According to revTPSS, Ag₂Ga₂La (I4/mmm, #139) has a mean density of states in a window of roughly ±0.2 eV centred on EF of 0.548 states/eV per atom.

At the HSE06 hybrid DFT level, C₂CrMoVW (P4mm, #99) (on the lattice of NbMoVCrC2) shows a calculated band-gap energy of 0.0 eV.

At the GGA-PBEsol level, Ni₃W (I4/mmm, #139) shows a bulk modulus of 277 GPa.

According to PET-OMAD-S+D3(BJ) (machine-learned potential), ZnTe (P-3m1) has a V/N of 26 Å3/atom. Experiment gives ZnTe (F-43m) a volume of 28.22 Å³/atom (diffraction).

At the GGA-PBEsol level, MgMo₂Se₄ (Fd3̄m, #227) (remark: not the ground state) shows an elastic constant C44 of 21.19 GPa, a largest local spin magnetic moment μ_spin of 2.087 μ_B, a νH of 0.374, a polycrystalline P-wave velocity of 3.912 km s⁻¹, an isotropic aggregate VS of 1.754 km s⁻¹ and a θD from the mean sound velocity of 207.5 K.

At the SevenNet-l3i5 (machine-learned potential) level, BY₅ (C2/m, #12) shows a V/N of 28 Å3/atom.

According to LAK, BaGaMg (P4/nmm, #129) (on the lattice of BaMgSi) has a calculated band-gap energy of 0.0 eV.

According to GGA-PBEsol, BBaO₃ (P1, #1) (remark: without LO-TO splitting) has a highest phonon wavenumber at q = 0 (without LO–TO splitting) of 1403 cm-1.

At the MS2 level, IrNbZn (P6̄2m, #189) shows a V/N of 15 Å3/atom.

According to r²SCAN+D3(BJ), Li₄MgP₂ (P4₂/mnm, #136) has a ΔHf of -0.7 eV atom⁻¹.

At the GGA-PBEsol level, LiO₆Sc₂Ta (R3, #146) shows an elastic constant C33 of 167.3 GPa, an elastic constant C44 of 56.65 GPa, a νH of 0.268, a polycrystalline P-wave velocity of 6.058 km s⁻¹, an isotropic aggregate VS of 3.412 km s⁻¹ and a θD from the mean sound velocity of 502.2 K.

At the r2SCAN meta-GGA level, ordered Ga₀.₅Al₀.₅As₀.₇₅Sb₀.₂₅ (Fmm2, #42) shows a V/N of 24 Å3/atom.

At the r2SCAN meta-GGA level, delta-Al₃Pd₂ (P3̄m1, #164) (+1% biaxial strain in the (11-20) plane) (remark: without LO-TO splitting) shows a highest phonon wavenumber at q = 0 (without LO–TO splitting) of 325 cm-1.

According to mBEEF, La2NiAg (R3m) (remark: doubtful: it includes the strain energy of another functional's geometry) has a ΔHf of -0.2 eV atom⁻¹.

At the r2SCAN meta-GGA level, Ba₂Cu₂SSeTe (Cm, #8) (remark: doubtful) shows an ε∞ (isotropic average) of 7.491 and a directionally averaged long-wavelength refractive index of 2.737.

According to HISS, As₂BiCsZn₄ (P4/mmm, #123) (-2% uniaxial strain along [001]) has a lowest optical phonon frequency at Γ (imaginary shown as negative) of -36.23 cm-1.

At the GGA-PBEsol level, Ba₃S₆SnSr₂ (C2, #5) shows a θD from the mean sound velocity of 267.1 K.

At the r2SCAN meta-GGA level, PbSe (R3m) shows a lowest optical phonon frequency at Γ (imaginary shown as negative) of 18.90 cm-1.

At the r2SCAN meta-GGA level, SrCa3Ge4 (Cm) shows a calculated density of 4.024 g/cm^3, an avg. NN distance rNN of 2.862 Å, an a of 9.243 Å, a cell parameter along the b axis of 8.110 Å, a unit-cell parameter c of 5.955 Å and a lattice parameter β (conventional cell) of 112.8 deg.

At the r2SCAN meta-GGA level, titanium(II) oxide (P6̄2m, #189) (+1.5% biaxial strain in the (0001) plane) shows an a of 5.052 Å, a unit-cell parameter c of 2.841 Å, a calculated density of 5.066 g/cm^3, an avg. NN distance rNN of 2.024 Å, a minimum distance from Ti to its nearest neighbors of 1.982 Å and a longest Ti–neighbour distance in the first coordination sphere of 2.107 Å. As measured, unstrained TiO (P-62m) has a = 4.994, c = 2.877 Å (single crystal, X-ray diffraction). As measured, unstrained TiO (rock salt, Fm-3m) has a density of 4888 kg/m³.

According to HSE06 hybrid DFT, ordered Mg₀.₅Zn₀.₅S₀.₅Se₀.₅ (R3m, #160) (+1.5% biaxial strain in the (10-10) plane) has a calculated band-gap energy of 2.6 eV.

At the r2SCAN meta-GGA level, nickel monoxide (R3̄m, #166) (-2% uniaxial strain along [1-100]) shows a highest zone-center phonon frequency of the computed cell of 523.8 cm-1, a largest local spin magnetic moment μ_spin of 1.588 μ_B, a strain energy per atom of 2.719 meV atom⁻¹ and an axial stress under uniaxial loading (tensile positive) of -4.818 GPa. In the lab, unstrained NiO (rhombohedral, R-3m) shows an ordered moment of 2 μB (for Ni, neutron diffraction).

According to r2SCAN meta-GGA, GaBP2 (P-4m2) (remark: without LO-TO splitting) has a highest phonon wavenumber at q = 0 (without LO–TO splitting) of 683 cm-1.

According to MACE-MPA-0 (machine-learned potential), Au₂ScZr (P4mm, #99) (remark: doubtful: the cell and its end members may not have kept one structure) has an enthalpy of mixing ΔH_mix from the P4/nmm end members ZrAu and ScAu of 27.31 meV atom⁻¹.

At the rSCAN level, C₅Nb₂VW₂ (P3m1, #156) shows a ΔHf of -0.2 eV atom⁻¹.

According to GGA-PBEsol, Au2Ag3 (I4/mmm) (at 3 GPa) has a V/N of 17 Å3/atom.

According to HSE06 hybrid DFT, MgYZn2Pb (I-4m2) has a V/N of 22 Å3/atom.

At the r²SCAN-L level, Al₂NP (R3m, #160) (remark: doubtful: the gap is so narrow that the bands may be crossed or inverted) shows a calculated band-gap energy of 0.0 eV.

According to HSE06 hybrid DFT, Al₃As₄B (R3m, #160) has a V/N of 21 Å3/atom.

According to GGA-PBEsol, Cu₄Si (I4/m, #87) (+0.75% uniaxial strain along [001]) (remark: without LO-TO splitting) has a highest phonon wavenumber at q = 0 (without LO–TO splitting) of 279 cm-1.

At the HSE06 hybrid DFT level, Ir₂NbRh (P4/mmm, #123) shows an elastic constant C13 of 228.9 GPa, an elastic constant C33 of 547.4 GPa, an elastic constant C44 of 259.6 GPa, a νH of 0.233, a polycrystalline P-wave velocity of 6.115 km s⁻¹ and an isotropic aggregate VS of 3.606 km s⁻¹.

At the HSE06 hybrid DFT level, Mo₃Ni (Pm3̄n, #223) shows a V/N of 14 Å3/atom.